Simulation summary

As measured, CaNb2O4 (Pbcm) has a volume of 12.55 Å³/atom (diffraction). Calculations on CaNb2O4 (Cmm2, No. 35) with GGA-PBEsol yield a volume of 12.4 Å³/atom.
Calculations on ZnGa5ZrN7 (001) (P2_1, No. 4) with r²SCAN yield an ionization energy of 5.70 eV.
Calculations on Zr16N17 (R-3m) with r²SCAN yield a density of 6.84 g/cm³, an energy above competing phases of 67 meV/atom, a cohesive energy of 7.08 eV/atom and a states at Fermi level of 0.18 per eV per atom.
Calculations on RbGaAl2As2Te2 (I-4m2) with HSE06+D3 yield a theoretical band gap of 1.76 eV.
Calculations on SrCa2Al6C6 (P-31m, No. 162) with HSE yield a theoretical band gap of 1.44 eV.
Calculations on MgNi3Ga2 (P-3m1, No. 164) with r²SCAN yield a density of 7.58 g/cm³, an energy above competing phases of 21 meV/atom, a cohesive energy of 3.89 eV/atom and a states at Fermi level of 0.49 per eV per atom.
With r2SCAN+rVV10, we obtain for Rb3As2Cl9 (P-3m1, No. 164) a bulk modulus of 19 GPa.
With r²SCAN, we obtain for Heusler Co2TiSi a bulk modulus of 218 GPa.
Calculations on corundum-type Mg4Ta2O9 (P-3c1) (ion: Mn2+) with r2SCAN+U, scaled to measurement yield an energy of Mn²⁺'s emission from r2SCAN+U of 1.87 eV.
With r²SCAN, we obtain for BaSrPd2B2N2 (P4/nmm) a volume of 15.7 Å³/atom.
Calculations on LiNiAlO4 (P4_122, No. 91) with r2SCAN+U yield a theoretical band gap of 2.17 eV.
Calculations on a dilute Cu impurity in hexagonal close-packed Zr with r²SCAN yield a heat of solution of Cu of 0.54 eV, a heat of solution of Cu at saturation of 0.92 eV, a change of volume by one atom of Cu of -13.2 Å³ and an excess of the heat at saturation over that from the element of 0.38 eV.
Calculations on τ-Ni21B6Sb2 with r²SCAN yield a largest atomic moment of 0.55 μB, a magnetisation of 0.06 T, a size of the spin polarisation at Fermi level of 24 % and a lead of parallel spins over the best other order of 17 meV per magnetic atom.
Calculations on Zr2O3 (P-4m2, No. 115) (compare: mixture) with PBEsol against the same mixture relaxed again yield an energy in PBEsol above the mixture of its competing phases of -3 meV per atom.
Calculations on MgBe2Te2Se (P3m1, No. 156) with r2SCAN+rVV10 yield a density of 4.41 g/cm³, an energy above competing phases of 34 meV/atom and a cohesive energy of 3.66 eV/atom.
Calculations on the (0001) surface of SiN (P63/mmc) with r²SCAN yield a surface energy of 0.04 J/m2.